1. NaCu3Ru4O12 (Im-3, #204): r2SCAN (remark: without LO-TO splitting) ω_max(Γ) 615 1/cm
2. La2AlRhO6 (Fm-3m): r2SCAN (remark: has imaginary modes; without LO-TO splitting) ω_max(Γ) 825 1/cm
3. β-K2Te2 (P63/mmc, #194): r2SCAN+rVV10 (remark: without LO-TO splitting) ω_max(Γ) 175 1/cm
4. monoclinic Ga2S3 (Cc, #9): r2SCAN (remark: without LO-TO splitting) ω_max(Γ) 401 1/cm [experiment: highest zone-centre phonon = 411 cm⁻¹ (powder, infrared spectroscopy)]
5. Sn3(BF4)F5 (P21/c): r2SCAN+rVV10 (remark: without LO-TO splitting) ω_max(Γ) 1134 1/cm
6. MgMnSe2 (R3m): r2SCAN+rVV10 (remark: without LO-TO splitting) ω_max(Γ) 289 1/cm
7. CsAgF3 (I4/mcm, #140): r2SCAN (remark: without LO-TO splitting) ω_max(Γ) 435 1/cm [experiment: highest zone-centre phonon = 477 cm⁻¹ (tetragonal distorted perovskite, powder, 300 K, Raman)]
8. GaPSe2S2 (P222, #16): r2SCAN+rVV10 (remark: without LO-TO splitting) ω_max(Γ) 545 1/cm
9. Rb2LiRhBr6 (P-3m1, #164): r2SCAN+rVV10 (remark: without LO-TO splitting) ω_max(Γ) 308 1/cm
10. CrP2O6 (C2/c, #15): r2SCAN+U (remark: without LO-TO splitting) ω_max(Γ) 1262 1/cm
11. Cs2PdBi2 (Cmcm, #63): r2SCAN+rVV10 (remark: without LO-TO splitting) ω_max(Γ) 194 1/cm
12. Sr11In7 (Fm-3m): r2SCAN (remark: without LO-TO splitting) ω_max(Γ) 167 1/cm